{"formula": "NiAl", "sg": "Pm-3m", "case": "(100) surface, outer planes as cut: Ni/Al/Ni/Al at depths of 0.0/1.4/2.9/4.3 Å", "xc": "optB88-vdW//rev-vdW-DF2", "remark": "not checked against measurements", "work function [eV]": 4.96, "lab value": "NiAl (Pm-3m): work function 4.8 eV (single crystal, (110) face)"}
{"formula": "amorphous Si3N4 with 4.3 NH2 and 4.3 NH per 100 Å² of surface", "case": "(1,3-cyclohexadiene)(p-cymene)ruthenium adsorbed on a full inhibitor layer of acetic acid (bound by AcOH + NH2* → C2H3O2* + NH3; 4.3 per nm²), less one molecule per cell,, lateral cell area: 1.16 nm²", "xc": "transition-state theory on HSE06-D3(BJ)//r²SCAN+rVV10", "remark": "not checked against measurements; one patch of a glass that a learned potential made; the slab has a lower form; with estimated vibrations", "Arrhenius activation energy of molecular desorption (250 °C) [eV]": 0.93, "log10 of the rate constant of molecular desorption in s⁻¹ (150 °C)": 7.8, "log10 of the rate constant of molecular desorption in s⁻¹ (250 °C)": 10.0, "log10 of the rate constant of molecular desorption in s⁻¹ (350 °C)": 11.4}
{"formula": "Sr/Ti co-substituted wurtzite GaN with cation-site fractions of 12.5% Sr and 12.5% Ti", "case": "no applied stress, one SQS realization with cell contents Ga36Sr6Ti6N48", "xc": "r²SCAN+rVV10", "remark": "not checked against measurements", "electromechanical coupling kt² [%]": 2.3}
{"formula": "wurtzite AlN", "sg": "P63mc", "case": "Hf on Al's site next to a vacancy of Al, in its lowest form at each charge", "xc": "HSE06", "remark": "not checked against measurements", "transition level above the valence band top at a hydrostatic volume change of -1.5% (-1/-2) [eV]": 2.473, "transition level above the valence band top at a hydrostatic volume change of +1.5% (-1/-2) [eV]": 2.454, "transition level above the valence band top at -2% biaxial strain in the (001) plane (-1/-2) [eV]": 2.783, "transition level above the valence band top at +2% biaxial strain in the (001) plane (-1/-2) [eV]": 2.162, "transition level above the valence band top at -1% strain under uniaxial stress along [100] in the most favourable orientation (-1/-2) [eV]": 2.523, "transition level above the valence band top at +1% strain under uniaxial stress along [100] in the most favourable orientation (-1/-2) [eV]": 2.392}
{"formula": "aqueous C4H5O6⁻", "case": "singlet, protonated at alcohol O ×2 and carboxyl O; ligand, in any protonation state: L-tartrate", "xc": "B3LYP-D4/C-PCM with no outer waters", "O-H bond length of the most positive H [Å]": 0.977, "zero-point energy [kJ/mol]": 265.9}
{"formula": "CH4 on Mo(110) with 7.1 preadsorbed CH3 per nm²", "case": "simulation cell of 1.12 nm² in the surface plane", "xc": "rev-vdW-DF2", "remark": "this method missed its lab check on clean surfaces", "adsorption energy (negative if bound) [eV]": -0.10, "change in adsorption energy from the clean surface (positive if weaker) [eV]": 0.02}
{"formula": "I loss from SiBrI3* to give SiBrI2* and I* on the Si-terminated (10-11) facet of hexagonal-phase MoSi2", "xc": "rev-vdW-DF2", "Si-I distance in the transition state (breaking bond) [Å]": 2.87, "magnitude of the transition state's imaginary frequency (rigid slab) [cm-1]": 18, "net Bader charge on the adsorbate in the transition state [e]": -0.31, "zero-point correction to the forward barrier [eV]": -0.03}
{"formula": "two-atom system of uncharged Na and Ga in free space", "case": "lowest state identified, spin-unrestricted SCF", "xc": "scalar-relativistic r²SCAN", "expectation value of S² (1.6 Å apart)": 2.01, "expectation value of S² (1.8 Å apart)": 2.01, "expectation value of S² (2 Å apart)": 2.01, "expectation value of S² (2.2 Å apart)": 2.01, "expectation value of S² (2.4 Å apart)": 2.01, "expectation value of S² (2.6 Å apart)": 2.01}
{"formula": "amorphous In-Ga-Zn oxide (In:Ga:Zn = 4:1:1)", "case": "O atom (bonded to 3 In and 1 Zn; 2.78 Å from the defect) at interstitial H (charge -1; as a hydroxyl; nearest metals Ga at 2.5 Å, Zn at 2.7 Å, In at 2.7 Å, Zn at 3.1 Å and In at 3.2 Å)", "xc": "r2SCAN", "remark": "such values missed their lab check; a learned potential made the glass; it may ionize in a larger cell; metals trap two of the electrons, and in HSE06 such forms are almost never as stable as charge +1", "quadrupole coupling C_Q of ¹⁷O [MHz]": 3.88, "field-gradient asymmetry η": 0.43}
{"formula": "ClF3 on the clean rutile SnO2(110) surface", "case": "adsorbed as the whole molecule, 0.78 per square nanometre", "xc": "r²SCAN+rVV10", "remark": "not checked against measurements; depends on the slab's thickness; at best metastable, as a reacted form is lower in r2SCAN+rVV10", "adsorption energy (negative if bound) [eV]": -1.13}
{"formula": "3C-Ag", "case": "substitutional manganese (MnAg)", "xc": "r2SCAN", "local moment on the solute [μB]": 4.4, "change in the total moment from the defect [μB]": 4.5}
{"formula": "HfSiO4", "sg": "I41/amd", "case": "B on Si's site, charge +1, spin 1, about C2v symmetry, nucleus: B with 4 O at 1.41 to 1.55 Å, part of the defect, 1.55 Å from the atom with the most spin", "xc": "DD-PBE0 on HSE06 geometries", "remark": "a lower, rearranged state exists", "isotropic ¹¹B hyperfine coupling a [MHz]": -19.2, "axial ¹¹B hyperfine coupling b (A∥ = a + 2b) [MHz]": -1.33, "quadrupole coupling eQVzz/h of ¹¹B [MHz]": -1.47, "net spin on the atom (in its Voronoi cell) [electrons]": -0.027}
{"formula": "amorphous SiO2 with 4.1 OH per nm²", "case": "full inhibitor layer of butylamine (bound by BuNH2 + OH* → C4H10N* + H2O), 1.45 nm² cell, 3.4 molecules per nm²", "xc": "r²SCAN+rVV10", "remark": "this method missed its lab check on layers' densities and losses; one patch of a glass that a learned potential made; the full layer is unfavourable at 200 °C and 100 Pa; the slab has a lower form; this layer may not form", "mean reaction energy per molecule [eV]": 0.21, "reaction energy of putting back the most weakly held molecule [eV]": 0.36}
{"formula": "gaseous CH2NMe2", "case": "name: dimethylaminomethyl radical", "xc": "CCSD(T)//ωB97X-D3(BJ)", "remark": "not checked against measurements", "vertical ionization energy [eV]": 6.15}
{"formula": "TaSi2", "sg": "P6222", "case": "0.2 at.% excess Si", "xc": "PBEsol + dilute-defect thermodynamics", "remark": "the same calculation in r2SCAN missed its lab check on diffusion in compounds; a lower path may exist", "effective activation energy at 300 °C of diffusion by the Ta vacancy, formation plus migration (in the basal plane) [eV]": 5.28, "effective activation energy at 300 °C of diffusion by the Si antisite-vacancy pair, formation plus migration (in the basal plane) [eV]": 4.91, "effective activation energy at 300 °C of diffusion by the divacancy, formation plus migration (in the basal plane) [eV]": 5.93, "effective activation energy at 300 °C of diffusion by the Ta interstitial, formation plus migration (in the basal plane) [eV]": 9.72}
{"formula": "a-Si:H with 10 at.% H (H12Si108 model)", "case": "one CO2 molecule, site of lowest insertion energy in one supercell, nearest atom of the unperturbed glass 2.53 Å from its center, tightest contact O–H 2.52 Å", "xc": "PBE0-D3(BJ) on r²SCAN+rVV10 geometries", "remark": "not checked against measurements; a learned potential made the glass; for the intact gas, which may also react with the glass", "solution energy (from the free gas, negative if bound) [eV]": -0.30}
{"formula": "F diffusion along the Σ3(111)[1-10] symmetric tilt GB in bcc W", "xc": "r2SCAN", "remark": "this method missed its lab check", "activation energy including any defect formation (along [1-10]) [eV]": 0.55, "activation energy including any defect formation (along [11-2]) [eV]": 0.55, "activation energy in the easiest direction minus the bulk's [eV]": -0.41, "activation energy in the easiest direction minus the bulk's, plus the segregation energy [eV]": -3.46}
{"formula": "two-atom system of uncharged Ne and Na in free space", "case": "lowest-energy state found, with respect to the isolated atoms", "xc": "scalar-relativistic r²SCAN", "remark": "not checked against measurements", "interaction energy (0.8 Å apart) [eV]": 83.24, "interaction energy (0.9 Å apart) [eV]": 56.22, "interaction energy (1 Å apart) [eV]": 35.07, "interaction energy (1.1 Å apart) [eV]": 21.50, "interaction energy (1.2 Å apart) [eV]": 13.17, "interaction energy (1.3 Å apart) [eV]": 8.098}
{"formula": "gas-phase electron-impact dissociative ionization GeCl(OH)2 + e⁻ → Cl⁺ + Ge(OH)2 + 2e⁻", "xc": "r²SCAN-D4//ωB97X-D3(BJ)", "remark": "not checked against measurements", "thermochemical threshold energy at 0 K [eV]": 15.10}
{"formula": "hexagonal La2O3", "sg": "P-3m1", "case": "yttrium replacing lanthanum (YLa), spin magnetic moments of 1 and 0 μB in charge states +1 and 0, respectively", "xc": "DD-r²SCAN", "remark": "such values missed their lab check", "effective phonon energy (charge +1, along the +1/0 configuration coordinate) [meV]": 22, "relaxation energy (charge 0, from the geometry of charge +1) [eV]": 1.15, "Huang Rhys factor (charge 0, from the geometry of charge +1)": 42, "effective phonon energy (charge 0, along the +1/0 configuration coordinate) [meV]": 23, "emission width at 0 K (electron capture at charge +1) [eV]": 0.46}
{"formula": "isolated Ag adatom on single-layer WS2", "case": "unreacted with the surface", "xc": "rev-vdW-DF2", "remark": "the same calculation in r2SCAN+rVV10 missed its lab check", "binding energy against the free atom (positive if bound) [eV]": 0.58}
{"formula": "the reaction Ru(CH2CHCHCH)(CO)3* → Ru(CO)3* + CH2CHCHCH* on Ru(0001)", "xc": "optB88-vdW//rev-vdW-DF2", "remark": "this method puts whole depositions too far uphill", "reaction energy (each species adsorbed separately) [eV]": -0.06}
{"formula": "Sn(NMe2)4 adsorbed on Si(110), with one H on each top Si atom", "case": "adsorbed as the whole molecule, 0.80 per square nanometre", "xc": "rev-vdW-DF2//r²SCAN+rVV10", "remark": "not checked against measurements", "adsorption energy (negative if bound) [eV]": -0.56}
{"formula": "Ca/Zr co-substituted wurtzite AlN with cation-site fractions of 16.7% Ca and 16.7% Zr", "case": "(0001) film, biaxial strain ε = +3%, one quasi-random cation arrangement in an Al32Ca8Zr8N48 cell", "xc": "HSE06 on r²SCAN+rVV10 geometries", "remark": "this method missed its lab check", "calculated band gap (counting any defect levels) [eV]": 2.53}